{"formula": "Y3O4F", "sg": "R-3m", "xc": "r²SCAN", "volume [Å³ per atom]": 13.3}
{"formula": "Ga2SeS", "sg": "R3m", "xc": "HSE06+D3", "volume [Å³ per atom]": 22.3}
{"formula": "Mg2RhCu3", "sg": "R-3m", "xc": "r²SCAN", "volume [Å³ per atom]": 14.4}
{"formula": "Dy3(SeO3)4F", "sg": "P63mc", "xc": "r²SCAN", "volume [Å³ per atom]": 15.7, "experiment": "volume 15.95 Å³/atom (diffraction)"}
{"formula": "Sr3Si2C12", "sg": "P-6m2", "xc": "r²SCAN", "volume [Å³ per atom]": 13.5}
{"formula": "NiCu4Zn", "sg": "C2", "xc": "r²SCAN", "volume [Å³ per atom]": 11.5}
{"formula": "VAsO5", "sg": "P212121", "xc": "r2SCAN+U", "volume [Å³ per atom]": 12.9, "experiment": "VAsO5 (P21/c): volume 11.92 Å³/atom (298 K, diffraction)"}
{"formula": "YCo4B4", "sg": "P42/nmc", "xc": "r²SCAN", "volume [Å³ per atom]": 9.6}
{"formula": "KGa2Mo6N9", "sg": "P-6", "xc": "r²SCAN", "volume [Å³ per atom]": 12.4}
{"formula": "Ba3BiO5", "sg": "Cm", "xc": "r2SCAN+rVV10", "volume [Å³ per atom]": 18.7}
{"formula": "Mn4AlB5", "sg": "Cmcm", "xc": "r²SCAN", "volume [Å³ per atom]": 8.9}
{"formula": "Ba6Mg2MnHfMo2O18", "sg": "Immm", "xc": "r²SCAN", "volume [Å³ per atom]": 13.3}
{"formula": "Cu3Si4O10(OH)2", "sg": "P-1", "xc": "r2SCAN+U+rVV10", "volume [Å³ per atom]": 10.6}
{"formula": "GaVO4", "sg": "P3121", "xc": "r2SCAN+U", "volume [Å³ per atom]": 15.5}
{"formula": "CrNb4S4", "sg": "I4/m", "xc": "r²SCAN", "volume [Å³ per atom]": 16.6}
{"formula": "PdF2", "sg": "Pbca", "xc": "HSE06", "volume [Å³ per atom]": 15.9, "experiment": "PdF2 (P42/mnm): volume 13.64 Å³/atom (diffraction)"}